First-principles data

Hf4La3O24RbTa2Te2 (P-3)
functional: DFT (r2SCAN)
mean surface energy of the equilibrium shape: 0.63 J/m²
share of the equilibrium shape on its main form of face: 66 %
flatness of the equilibrium shape: 3.58
elongation of the equilibrium shape: 1
formation energy of a 5 nm particle: -2.911 eV per atom

Li6InN3 (Cc)
functional: hybrid DFT (HSE06)
calculated least direct gap: 2.57 eV

Y16Si11Te (P-4)
functional: DFT (r2SCAN)
volume: 24.5 Å³ per atom

CrGa2Te4 (P-3m1)
functional: r2SCAN+rVV10
remark: the magnetic order is undecided
magnetic moment: 0.53 μB per atom

W3Te3Se (R-3)
functional: hybrid DFT (HSE06)
remark: without spin-orbit coupling
calculated band gap: 0.00 eV

Si2O3Cl2 (I-42d)
functional: hybrid DFT (HSE06)
calculated least direct gap: 7.49 eV

BiK2O6Pa (Pm-3m)
functional: DFT (r2SCAN)
density: 6.55 g/cm³
energy above competing phases: 36 meV/atom
cohesive energy: 5.03 eV/atom

TiO(SO4)·H2O (P-1)
functional: DFT (r2SCAN)
volume: 12.1 Å³ per atom

Br4CaLiNa (Pnma)
functional: DFT (r2SCAN)
volume: 29.2 Å³ per atom

AlGa (P4/nmm)
functional: revTPSS
density: 4.82 g/cm³
states at Fermi level: 0.38 per eV per atom

Cs2TiI6 (Fm-3m)
functional: DFT (r2SCAN)
density: 4.52 g/cm³
energy above competing phases: -46 meV/atom
cohesive energy: 2.84 eV/atom

niobium(IV) sulfide (NbS2) (P-62c)
functional: r2SCAN+rVV10
formation energy: -1.21 eV per atom
observed: NbS2 (phase not stated): formation enthalpy = -356 kJ/mol, or -1.23 eV/atom (298.15 K)

Cs2NaTlF6 (Fm-3m), (110) surface
functional: r2SCAN+rVV10
ionization energy: 7.80 eV

MgInAlSiO6 (P21)
functional: DFT (r2SCAN)
electronic permittivity by r2SCAN: 3.52

TiCuGe (I4/mmm), (112) surface, slab: large
functional: DFT (r2SCAN)
adsorption energy of OH by r2SCAN: -0.89 eV

MoAs2Se (P-1)
functional: DFT (r2SCAN)
density: 6.36 g/cm³
energy above competing phases: 26 meV/atom
cohesive energy: 3.83 eV/atom
states at Fermi level: 0.11 per eV per atom

CClPa2 (0001) surface (R-3m)
functional: r2SCAN+rVV10
work function: 4.26 eV

Li3HgZn2In3S9 (Cm)
functional: DFT (r2SCAN)
formation energy: -0.95 eV per atom

CoNi3Si4 (P21/m)
functional: DFT (r2SCAN)
magnetic moment: 0.00 μB per atom

Gd6O12W (R-3)
functional: DFT (r2SCAN)
volume: 14.1 Å³ per atom

Ge4Sb3Si (R3m)
functional: optB86b-vdW
formation energy: 0.12 eV per atom

PdSbTa6 (Cmcm)
functional: DFT-PBEsol
magnetic moment: 0.00 μB per atom

Be2O7SiY2 (P21)
functional: DFT (r2SCAN)
formation energy: -3.39 eV per atom

CCl2Sc2 (R-3m)
functional: rev-vdW-DF2
volume: 17.9 Å³ per atom

TaTi5W3 (P31m)
functional: DFT (r2SCAN)
volume: 16.5 Å³ per atom

As23La24Ra (C2)
functional: r2SCAN+rVV10
magnetic moment: 0.00 μB per atom

Al7BeLi3MgSb4Te8 (P1)
functional: hybrid DFT (HSE06)
calculated band gap with spin-orbit coupling: 1.75 eV

Ba3SnS5 (P4/ncc)
functional: DFT (r2SCAN)
bulk modulus: 29 GPa

AlGaP2 (Pna21)
functional: DFT (r2SCAN)
formation energy: -0.62 eV per atom

Lu2AgO3(OH) (P21/m), (001) surface, against: InP
functional: band alignment (HSE06, as a correction to r2SCAN)
barrier for electrons from InP by HSE06: 2.52 eV
barrier for holes from InP by HSE06: 0.23 eV
limiting barrier from InP by HSE06: 0.23 eV

Bi3TeS2 (P-3m1), neutral Bi vacancy, Bi-rich
functional: r2SCAN+rVV10
formation energy: 1.11 eV

rutile magnesium difluoride (P42/mnm)
functional: hybrid DFT (HSE06)
calculated least direct gap: 9.47 eV
observed: band gap = 12.4 eV (reflectance)